DFT results

When Br substituting for I in a sheet of ThNI (12.5% Br) is calculated with PBEsol+D3(BJ)+SOC, the calculated widest gap near the Fermi level is 2.392 eV and the calculated gap between filled and empty levels is 2.392 eV. When the point defect Vac_S^0 (site 3 of 4) in MgZn7S4Se4 in No. 156 (48-atom host supercell) is calculated with hybrid DFT (HSE06), the calculated widest gap near the Fermi level is 2.399 eV and the calculated gap between filled and empty levels is 2.399 eV. We ran r2SCAN-L on cubic cadmium(II) telluride in No. 216 and found that its calculated widest gap near the Fermi level is 1.159 eV and its calculated gap between filled and empty levels is 1.159 eV. In the lab, CdTe (F-43m) shows a band gap of 1.45 eV (bulk). We ran DFT-PBEsol on Mg substituting for Zn in ZnO2 in Pa-3 (1 in 16) and found that its calculated widest gap near the Fermi level is 2.282 eV and its calculated gap between filled and empty levels is 2.282 eV. In experiments on ZnO2 (Pa-3), the band gap is 4.6 eV (nanostructure, optical absorption). We ran DFT-PBEsol on the point defect Br_S (site 2 of 6) in discandium trisulfide in No. 2 (1/24 substitution) and found that its calculated widest gap near the Fermi level is 1.194 eV and its calculated gap between filled and empty levels is 0.000 eV. Experimentally, Sc2S3 (Fddd) has an optical gap of 2.53 eV (at an unstated temperature, by diffuse reflectance, on a powder). When AuAgS4 (gold silver sulfide) in No. 13 is calculated with hybrid DFT (HSE06), the calculated widest gap near the Fermi level is 1.043 eV and the calculated gap between filled and empty levels is 1.043 eV. We ran DFT-PBEsol on P substituting for As (site 5 of 6) in Ga2AlB3As6 in P1 (1 in 24) (remark: doubtful: the cell isn't fully relaxed) and found that its calculated widest gap near the Fermi level is 0.298 eV and its calculated gap between filled and empty levels is 0.298 eV. When InGa2AlP4 (indium gallium aluminum phosphide) in No. 38 is calculated with hybrid DFT (HSE06), the calculated widest gap near the Fermi level is 2.140 eV and the calculated gap between filled and empty levels is 2.140 eV.